Calculated properties

| compound | symmetry | system | functional | remark | ionization energy [eV] | measured |
|---|---|---|---|---|---|---|
| zinc-blende CdTe | F-43m | (110) surface, 13.6 Å film | HSE06@PBE | - | 5.60 | ionisation energy 5.8 eV ((110) face) |
| ordered Ga₀.₅Al₀.₅N(112̄0) | P3m1 | 4.7 Å film | HSE06@PBE | - | 6.33 | - |
| bismuth antimonide (BiSb) | P2/m | (001) facet, 6.4 Å film | DFT-PBEsol | doubtful: the k-points may have missed a band edge, or a crossing of bands | 3.79 | - |
| Ga₂Al₂N₃As(010) | Cm | 8.4 Å film | r²SCAN+SOC | - | 5.07 | - |
| B1 potassium iodide(001) | - | 7.2 Å film | DFT-PBE | - | 5.79 | KI (Fm-3m): ionisation energy 7.19 eV (photoelectric threshold) |
| KAlF4 | I-4m2 | (100) surface, 11.0 Å film | DFT-PBE | - | 8.82 | - |
| Y₂Sc₃N₅ | - | slab cut parallel to the (100) plane, about 10 Å thick ({211} on the underlying cubic axes) | DFT-PBE | - | 3.09 | - |
| ordered Mg₀.₅Zn₀.₅O(101̄0) | R3̄m | 3.5 Å film | PBEsol+D3 | - | 5.37 | - |
| PbSnBr4 | C2/m | sheet, 2 layers | DFT (LDA) | - | 6.71 | - |
| In2Ga3As4Sb | Cm | (010) surface, 4.2 Å film | revTPSS | - | 5.10 | - |
| corundum-type rhodium(III) oxide(0001) | - | 9.2 Å film | DFT-PBEsol | - | 4.99 | - |
| ordered Ge₀.₈Si₀.₂(100) | C2/m | 17.1 Å film, hydrogen-capped | HSEsol | doubtful: the cell's symmetry or starting geometry may have kept it from a lower structure | 4.85 | - |
| ordered HgS₀.₅Se₀.₅(101̄0) | P6₃mc | 11.3 Å film | DFT-PBE | - | 5.43 | - |
| InN | - | (10-10) film, about 12 Å thick | DFT-PBEsol | - | 5.16 | - |
| indium(I) chloride (InCl) | Cmcm | (001) facet, 6.8 Å film | HSE06@PBE | - | 5.65 | - |
| ordered Sn₀.₅Ge₀.₅Bi₂Te₄ | Cm | free-standing 2D crystal, 1 layer | PBE+D3(BJ) | doubtful | 5.07 | - |
| AlSb | - | (110) film, about 9 Å thick | SCAN | - | 5.11 | - |
| rhombohedral lanthanum oxyfluoride(0001) | - | 13.4 Å film | PBEsol+D3(BJ) | - | 5.62 | - |
| Mg₂PCl(112̄0) | P3m1 | 5.9 Å film | HSE06@PBE | - | 5.42 | - |
| wurtzite ZnS | P63mc | (10-10) surface, 13.3 Å film | DFT-PBEsol | - | 6.04 | ZnS (phase not stated): ionisation energy 7.5 eV |
| tetragonal indium monotelluride(101) | I4/mcm | 11.1 Å film | DFT (LDA) | - | 4.77 | - |
| chalcopyrite silver gallium sulfide(110) | - | 4.0 Å film | DFT (LDA) | - | 6.49 | - |
| BiSbSe2Te | P2/m | sheet, 1 layer | HSE06@PBE | - | 5.85 | - |
| scandium(III) telluride (Sc₂Te₃) | R3̄m | free-standing 2D crystal, 3 layers | LAK | - | 5.41 | - |
| hafnium disulfide (HfS₂) | P6₃/mmc | free-standing 2D crystal, 1 layer | DFT (LDA) | - | 7.04 | - |
| ordered BiSbS₁.₅Te₁.₅ | - | free-standing 2D crystal | DFT-PBEsol | - | 5.45 | - |
| BiSbTe3 | P2/m | sheet, 1 layer | revPBE+D3(BJ) | - | 5.07 | - |
| wolframite indium tantalate(001) | P2/c | 5.2 Å film | DFT-PBEsol | - | 6.94 | - |
| Sr2NF | R-3m | (11-20) surface, 7.6 Å film | DFT-PBE | - | 2.41 | - |
| CuPt-type GaAs₀.₅Sb₀.₅(112̄0) | - | 8.3 Å film | DFT-PBE | - | 4.60 | - |
| wurtzite magnesium selenide(112̄0) | P6₃mc | 4.2 Å film | DFT-r2SCAN | - | 6.71 | - |
| hexagonal potassium antimonide(0001) | - | 21.4 Å film | r²SCAN+rVV10 | - | 2.43 | K3Sb (phase not stated): ionisation energy 2.6 eV (film, effective photoemission threshold of photocathode) |